First-principles data

crystal & space group & system & measured & theory & remark & result \\
\hline
LaYO3 (lanthanum yttrium oxide) & P3m1, #156 & +1.5% equibiaxial strain in (10-10) & - & MACE-MPA-0+D3(BJ) (machine-learned potential) & - & energy relative to the unstrained structure 1.236 meV atom⁻¹; average of the two in-plane principal stresses (tension taken as positive) 0.999 GPa \\
t-hafnium oxide & - & - & - & LDA & - & lowest optical phonon frequency at Γ (imaginary shown as negative) 109.3 1/cm \\
NbTi4N5 & R-3m, #166 & under uniaxial strain of -1.6% in the [0001] direction & - & PET-OMat-S (machine-learned potential) & - & energy relative to the unstrained structure 2.179 meV atom⁻¹; uniaxial stress (tension positive) -4.450 GPa \\
ordered NiPS1.5Se1.5 & R3, #146 & - & - & SCAN & - & total magnetic moment per atom 0.0 Bohr magnetons per atom \\
Li3ZnSn & R3m & +3.6% uniaxial strain along [0001] & - & PBE & - & DOS within ~0.2 eV of EF 0.216 states/eV per atom; energy relative to the unstrained structure 5.127 meV atom⁻¹; uniaxial stress (tension positive) 2.557 GPa \\
TiMnCo2 & Fm-3m, #225 & lattice fixed to that of Co2MnGa & - & LDA (VWN) & - & total magnetic moment per atom 1.2 Bohr magnetons per atom \\
Mg3SbBi & P3m1, #156 & -0.8% equibiaxial strain in (0001) & - & PBE & - & volume per atom 28 Å^3/atom \\
CsCl-type cesium hydride & - & - & CsH (Fm-3m): volume = 32.40 Å³/atom (diffraction) & PBE & - & volume per atom 29 Å^3/atom \\
MgLaLiP2 & Pmmm, #47 & - & - & SevenNet-0 (machine-learned potential) & doubtful: it relaxed to a cell whose proportions differ from the given one's by over 8% & formation energy from the elements -0.9 eV per atom \\
wurtzite zinc telluride & - & at 2 gigapascals & ZnTe (P63mc): band gap = 2.3 eV (nanostructure, micro-photoluminescence of single nanowires at room temperature) & PBEsol & - & theoretical Eg^dir 1.460 eV \\
CdRb4AsP & R3m, #160 & - & - & PET-OMat-S+D3(BJ) (machine-learned potential) & without LO-TO splitting & maximum zone-center phonon frequency (no LO-TO splitting) 323 1/cm \\
ordered PtGe0.5Si0.5 & P2_1/m, #11 & +0.5% equibiaxial strain in (010) & - & RPBE & - & DOS within ~0.2 eV of EF 0.266 states/eV per atom \\
YTaO4 (yttrium tantalate) & P-4m2, #115 & - & YTaO4 (phase not stated): optical gap = 5.2 eV (luminescence excitation spectrum) & HSE06@PBE & - & theoretical energy gap 4.4 eV \\
YCI & - & nanosheet, ε_biax = -1.2% in plane & - & revPBE & - & DOS within ~0.2 eV of EF 0.298 states/eV per atom \\
Na8SeS3 & Pm-3m & - & - & PET-OMat-S (machine-learned potential) & - & Voigt–Reuss–Hill shear modulus 14.24 GPa; VRH-averaged elastic modulus E 35.29 GPa; c11 42.37 GPa; c12 12.60 GPa; c44 13.83 GPa; Voigt-Reuss-Hill Poisson ratio ν_VRH 0.239 \\
B1 zinc oxide & - & - & ZnO (P63mc): band gap = 3.2 eV (bulk) & PBE+D3(BJ) & - & theoretical energy gap 0.8 eV \\
ZrTiN2O & Cc & -2% biaxial strain in the (001) plane & - & LDA & - & average electron effective mass 1.13 m0 \\
Ga9Ni2RhPr2 & Cmcm, #63 & - & - & PBE & - & formation energy from the elements -0.6 eV per atom \\
Al2InCo6Fe3 & Immm, #71 & -3.6% equibiaxial strain in (001) & - & PBEsol & - & total magnetic moment per atom 1.2 Bohr magnetons per atom \\
R8 silicon & R-3, #148 & biaxially strained by +2% in the (0001) plane, cell otherwise fixed & - & r2SCAN & - & lowest optical phonon frequency at Γ (imaginary shown as negative) 159.5 1/cm \\
NbTa2TiO8 & Cmmm, #65 & - & - & MACE-MPA-0 (machine-learned potential) & without LO-TO splitting & maximum zone-center phonon frequency (no LO-TO splitting) 624 1/cm \\
MnPbCl2I2 & - & nanosheet, ε_biax = +4.8% in plane & - & revPBE & - & E_vac − E_VBM 5.9 eV \\
ZrTaC2 & R-3m, #166 & - & - & PBEsol & - & c13 172.7 GPa; c33 525.1 GPa; c44 233.3 GPa; Voigt-Reuss-Hill Poisson ratio ν_VRH 0.212; longitudinal acoustic velocity (polycrystalline average) 7.338 km/s; speed of sound (shear waves, polycrystal) 4.435 km/s \\
NaCl-type tin monophosphide & - & - & - & PBEsol & without LO-TO splitting & maximum zone-center phonon frequency (no LO-TO splitting) 136 1/cm \\
Cu7Ir & P4/mmm, #123 & - & - & SevenNet-l3i5 (machine-learned potential) & - & volume per atom 12 Å^3/atom \\
hexagonal graphite (carbon) & - & - & a = 2.456, c = 6.706 Å (graphite), density = 3.51 g/cm³ (lonsdaleite (hexagonal diamond), calculated density) & rVV10 & - & lattice constant a 2.470 Å; c-axis lattice parameter 6.764 Å; theoretical density 2.232 g/cm3; avg. NN distance rNN 1.426 Å; smallest first-neighbour distance of carbon 1.426 Å; distance from C to its farthest first-shell neighbor 1.426 Å \\
Ga2PAs & P3m1 & - & - & PBEsol & - & theoretical density 4.775 g/cm3; avg. NN distance rNN 2.382 Å; lattice constant a 3.909 Å; c-axis lattice parameter 6.448 Å; average distance from the Ga site to its 4 nearest neighbors 2.402 Å \\
AlGaO3 & R-3, #148 & +1.6% equibiaxial strain in (0001) & AlGaO3 (alloy, R-3c): band gap = 6.45 eV (film, XPS energy-loss onset) & PBEsol & - & theoretical Eg^dir 3.452 eV \\
ordered Sn0.25Ge0.75 & P3m1, #156 & - & - & r2SCAN & doubtful & DOS within ~0.2 eV of EF 0.046 states/eV per atom \\
ordered AlAs0.5Sb0.5 & Pmn2_1, #31 & lattice fixed to that of Ga2AsSb & - & PET-OMat-S (machine-learned potential) & - & Voigt–Reuss–Hill shear modulus 33.64 GPa; VRH-averaged elastic modulus E 84.07 GPa; Voigt-Reuss-Hill Poisson ratio ν_VRH 0.250; longitudinal acoustic velocity (polycrystalline average) 5.094 km/s; speed of sound (shear waves, polycrystal) 2.942 km/s; θD from the mean sound velocity 325.0 K \\
TaSnS2 & P63/mmc & +2% biaxial strain in the (0001) plane & unstrained TaSnS2 (P63/mmc): volume = 20.49 Å³/atom (diffraction) & PET-MAD-S 1.6 (machine-learned potential) & - & volume per atom 22 Å^3/atom \\
Co2CuNi & Cmmm & - & - & revTPSS & - & total magnetic moment per atom 1.0 Bohr magnetons per atom \\